Within r2SCAN meta-GGA, CdMgTe<sub>2</sub> (space group No. 31) is found to have a lattice parameter a of 4.612 Å, a unit-cell edge length b of 7.953 Å, a unit-cell parameter c of 7.534 Å, a crystal density of 4.711 g cm⁻³ and a mean NN distance of 2.808 Å.

PdNiAuIn (space group Pmmm) (-2% biaxial strain in the (001) plane) was studied in r2SCAN meta-GGA, where its lattice parameter a equals 3.710 Å, its unit-cell edge length b equals 3.929 Å, its unit-cell parameter c equals 4.192 Å, its crystal density equals 12.96 g cm⁻³, its mean NN distance equals 2.702 Å and its minimum first-shell distance around Au equals 2.702 Å.

In the lab, CuLaO2 (R-3m) shows a = 3.833, c = 17.092 Å (delafossite). delafossite CuLaO<sub>2</sub> was studied in r2SCAN meta-GGA, where its lattice parameter a equals 3.853 Å, its unit-cell parameter c equals 16.89 Å, its crystal density equals 5.380 g cm⁻³, its mean NN distance equals 1.958 Å and its mean separation ⟨d⟩ between lanthanum and its 6 closest neighbors equals 2.447 Å.

Zr<sub>2</sub>YN<sub>3</sub> (space group No. 139) was studied in r2SCAN meta-GGA, where its lattice parameter a equals 3.311 Å, its unit-cell parameter c equals 14.01 Å, its crystal density equals 6.774 g cm⁻³, its mean NN distance equals 2.284 Å, its minimum first-shell distance around Y equals 2.341 Å and its longest Y–X distance (X = first-shell neighbor) equals 2.398 Å.

RuNb<sub>3</sub> (space group No. 71) was studied in r2SCAN meta-GGA, where its lattice parameter a equals 3.220 Å, its unit-cell edge length b equals 4.543 Å, its unit-cell parameter c equals 9.177 Å, its crystal density equals 9.396 g cm⁻³ and its mean NN distance equals 2.778 Å.

Within r2SCAN meta-GGA, In<sub>2</sub>Cu<sub>2</sub>Co<sub>2</sub>TiZr (space group No. 115) is found to have a lattice parameter a of 4.378 Å, a unit-cell parameter c of 6.247 Å, a crystal density of 8.512 g cm⁻³, a mean NN distance of 2.660 Å, a minimum first-shell distance around In of 2.631 Å and a longest In–X distance (X = first-shell neighbor) of 3.123 Å.

In experiments on unstrained V2Ta (Fd-3m), a = 7.16 Å (diffraction). C15 V<sub>2</sub>Ta (space group No. 227) (+1.6% biaxial strain parallel to (111)) was studied in r2SCAN meta-GGA, where its lattice parameter a equals 7.125 Å, its crystal density equals 10.40 g cm⁻³, its mean NN distance equals 2.625 Å, its minimum first-shell distance around Ta equals 2.903 Å, its longest Ta–X distance (X = first-shell neighbor) equals 3.109 Å and its strain perpendicular to the (111) plane equals -2.238 %.

Ag<sub>2</sub>Pt<sub>3</sub> (space group No. 164) was studied in r2SCAN meta-GGA, where its lattice parameter a equals 2.769 Å, its unit-cell parameter c equals 11.97 Å, its crystal density equals 16.73 g cm⁻³ and its mean NN distance equals 2.769 Å.

Sn<sub>2</sub>S<sub>2</sub>SeTe (space group No. 156) (-0.5% uniaxial deformation along [1-100]) was studied in r2SCAN+D3(BJ), where its lattice parameter a equals 3.790 Å, its unit-cell parameter c equals 12.45 Å, its crystal density equals 5.430 g cm⁻³, its mean NN distance equals 2.669 Å, its minimum first-shell distance around Sn equals 2.605 Å and its longest Sn–X distance (X = first-shell neighbor) equals 2.895 Å.

SbInS<sub>3</sub> (space group No. 11) was studied in DFT (PBEsol), where its lattice parameter a equals 6.596 Å, its unit-cell edge length b equals 3.823 Å, its unit-cell parameter c equals 9.587 Å, its crystal density equals 4.572 g cm⁻³, its mean NN distance equals 2.609 Å and its β (conventional cell) equals 91.06 °.

Measurements on unstrained SiC (α, P63mc) find a density of 3.2 g/cm³ (ceramic, sintered). SiC (space group No. 44) (+2.25% biaxial strain parallel to (010)) was studied in DFT (PBEsol), where its lattice parameter a equals 3.154 Å, its unit-cell edge length b equals 9.274 Å, its unit-cell parameter c equals 4.602 Å, its crystal density equals 2.967 g cm⁻³, its mean NN distance equals 1.766 Å and its minimum first-shell distance around Si equals 1.933 Å.

Within r2SCAN meta-GGA, Ni<sub>2</sub>Y<sub>2</sub>Te (space group No. 187) (-2% biaxial strain parallel to (0001)) is found to have a lattice parameter a of 3.944 Å, a unit-cell parameter c of 8.053 Å, a crystal density of 6.473 g cm⁻³, a mean NN distance of 2.714 Å, a minimum first-shell distance around Te of 3.150 Å and a longest Te–X distance (X = first-shell neighbor) of 3.150 Å.